Compound; Symmetry; System; lab value; Theory; Remark; Highest Γ-point phonon frequency [cm-1]
rock-salt LaP; Fm-3m; -; -; PBE+D3; without LO-TO splitting; 177
In3GaP4; P-43m, no. 215; -; -; DFT (PBE); without LO-TO splitting; 318
chalcopyrite ZnGeAs2; I-42d, no. 122; -; highest zone-centre phonon = 276 cm⁻¹ (room-temperature micro-Raman); r2SCAN meta-GGA; without LO-TO splitting; 275
GaAs; -; +0.8% [110] uniaxial strain; unstrained GaAs (F-43m): highest zone-centre phonon = 269 cm⁻¹ (far-infrared ellipsometry); PBE+D3(BJ); without LO-TO splitting; 268
SiGe; R-3m; -; Si0.5Ge0.5 (diamond-type random alloy, Fd-3m): highest zone-centre phonon = 490 cm⁻¹ (film, 300 K, Raman scattering); GFN1-xTB (tight binding); without LO-TO splitting; 389
CaZn5O6; P3m1; -; -; r2SCAN meta-GGA; without LO-TO splitting; 620
C; -; ultrathin sheet, both in-plane lattice constants changed by +1.6%; -; AM05; without LO-TO splitting; 1516
PbSnSe2; R-3m; on the lattice of PbSnS2; -; MACE-MPA-0 (machine-learned potential); without LO-TO splitting; 155